Computed values

[r²SCAN] Sc4ZrPd5 in P4/mmm: lattice parameter along the a axis = 3.264 Å, lattice constant c = 16.91 Å
[OFR2] Ti2TaNbC4 in Pmmm, P_{C} defect (next to 2 Ta and 4 Ti), 1 out of 16: near-Fermi-level density of states (DOS, window half-width ≈ 0.4 eV) = 0.314 states/eV per atom
[SevenNet-l3i5 (machine-learned potential)] AcZnPO in P4/nmm: E_f = -1.89 eV atom⁻¹
[r2SCAN+SOC] TiNb2Ru4Al in R-3m, Ti_{Nb}[0] defect, supercell size: 32 atoms, reference: pure elements: formation enthalpy = -1.25 eV
[r²SCAN] Ca2Pd2Ag in Immm, (100)-oriented surface, 8.9 Å thick film: E_surf = 0.98 J/m^2
[DFT-LDA] ZnPS3, neutral P vacancy in a sheet, 30-atom cell: ionization energy = 5.07 eV
[GGA-PBEsol] NpPt3 in P63/mmc: lattice parameter along the a axis = 5.781 Å, lattice constant c = 9.498 Å; vs expt.: a = 5.822, c = 9.575 Å (X-ray powder diffractometry)
[GGA-PBEsol] PdCuZnAl in F-43m: V/N = 13.3 Å³/atom